Simulation summary

DFT (LDA) run on MgZn₂Se₃ (Imm2, no. 44) finished: calculated minimum vertical band gap = 1.633 eV
GLLB-SC run on Sn2HfS6 (P-3m1) finished: hole effective mass mh* harmonically averaged over directions = 1.192 m₀
DFT (r2SCAN) run on B2 ruthenium monosilicide, [001], [110] shear strain component = +2.4% (remark: without LO-TO splitting) finished: maximum zone-center phonon frequency (no LO-TO splitting) = 265 cm^-1
DFT (LDA) run on KAu₅ (P6/mmm, no. 191) finished: average volume per atom = 20 Å³ per atom [observed: volume = 20.75 Å³/atom (diffraction)]
DFT-PBEsol run on CaC2-type barium peroxide, under biaxial strain of +1.6% in the (100) plane finished: calculated minimum vertical band gap = 2.104 eV
DFT-PBEsol run on Pb₂BiVO₆ (P4/mmm, no. 123) (remark: not the ground state) finished: formation energy from the elements = -1.4 eV/atom
PET-OMAD-S (machine-learned potential) run on GaAlN₂ (P3m1, no. 156), P3m1 configuration, 38% heteroatomic pairs finished: average volume per atom = 11 Å³ per atom
DFT-PBEsol run on CaLa₂FeO₆ (R3̄, no. 148) finished: unit-cell parameter a = 5.752 Å, unit cell dimension c = 13.21 Å, calculated density = 6.180 g/cc, average nearest-neighbor distance ⟨dNN⟩ = 2.019 Å